{"formula": "orthorhombic LaGaO3", "xc": "PET-MAD-S 1.6 (machine-learned potential)", "average volume per atom [Å3/atom]": 11.8, "observed": "volume 11.78 Å³/atom (diffraction)"}
{"formula": "K2CdSnO4", "sg": "No. 82", "xc": "DFT-PBEsol", "average volume per atom [Å3/atom]": 18.0}
{"formula": "CoPtCu10", "sg": "No. 12", "xc": "EAM (force field)", "average volume per atom [Å3/atom]": 11.6}
{"formula": "Na2YAsO4", "sg": "No. 10", "xc": "r2SCAN+D3(BJ)", "average volume per atom [Å3/atom]": 12.7}
{"formula": "Ta6CN5", "sg": "No. 155", "xc": "DFT-r2SCAN", "average volume per atom [Å3/atom]": 10.9}
{"formula": "Mg2C3", "sg": "C2/m", "xc": "DFT-PBEsol", "average volume per atom [Å3/atom]": 10.8}
{"formula": "VAu4", "sg": "C2/m", "xc": "DFT-PBEsol", "average volume per atom [Å3/atom]": 16.4}
{"formula": "CoNi3", "sg": "No. 166", "xc": "EAM (force field)", "average volume per atom [Å3/atom]": 11.1}
{"formula": "RbNa2Sc3Se6", "sg": "No. 8", "xc": "rMS-RPBEl", "average volume per atom [Å3/atom]": 26.2}
{"formula": "ZrTi3Ta4Si4", "sg": "No. 38", "xc": "DFT-PBEsol", "remark": "doubtful: it relaxed to a cell whose proportions differ from the given one's by over 8%", "average volume per atom [Å3/atom]": 16.6}
{"formula": "Ti3Au", "sg": "I4/mmm", "xc": "rev-vdW-DF2", "average volume per atom [Å3/atom]": 16.5, "observed": "Ti3Au (Pm-3m): volume 17.83 Å³/atom (diffraction)"}
{"formula": "Mg2Ga2O5", "sg": "No. 160", "xc": "SevenNet-l3i5 (machine-learned potential)", "average volume per atom [Å3/atom]": 11.3}
{"formula": "NbAs2", "sg": "No. 12", "xc": "rev-vdW-DF2", "average volume per atom [Å3/atom]": 18.6, "observed": "volume 18.01 Å³/atom (295 K, diffraction)"}
{"formula": "NaLiBe2As2", "sg": "P-3m1", "xc": "DFT-r2SCAN", "average volume per atom [Å3/atom]": 17.1}
{"formula": "TaNbPt2S6Se2", "sg": "Cm", "case": "-1.5% biaxial strain in the (001) plane", "xc": "HSE06+D3(BJ)", "average volume per atom [Å3/atom]": 17.7}
{"formula": "BaIrGeO6", "sg": "No. 149", "xc": "MACE-MPA-0 (machine-learned potential)", "remark": "not the ground state", "average volume per atom [Å3/atom]": 15.3}
{"formula": "TaB2", "sg": "No. 141", "xc": "vdW-DF3-opt2", "average volume per atom [Å3/atom]": 9.1, "observed": "TaB2 (P6/mmm): volume 8.90 Å³/atom (diffraction)"}
{"formula": "BaSrO8", "sg": "No. 5", "xc": "r2SCAN+D3(BJ)-ATM", "average volume per atom [Å3/atom]": 13.1}
{"formula": "Ba2ScSbO6", "sg": "Fm-3m", "case": "+2.25% biaxial strain in the (001) plane", "xc": "N12", "average volume per atom [Å3/atom]": 14.0}
{"formula": "AlB2N3", "sg": "No. 156", "xc": "DFT-r2SCAN", "average volume per atom [Å3/atom]": 7.4}
{"formula": "TaPd6Sn", "sg": "P4/mmm", "xc": "DFT-PBEsol", "average volume per atom [Å3/atom]": 15.3}
{"formula": "BaCu2AlS4", "sg": "No. 121", "xc": "vdW-DF2", "average volume per atom [Å3/atom]": 23.0}
{"formula": "BaAu2Si", "sg": "No. 59", "xc": "SevenNet-l3i5 (machine-learned potential)", "average volume per atom [Å3/atom]": 25.9}
{"formula": "Cd2ZnTe3", "sg": "No. 156", "case": "+1% (0001) biaxial strain", "xc": "DFT-HSE06", "average volume per atom [Å3/atom]": 33.6}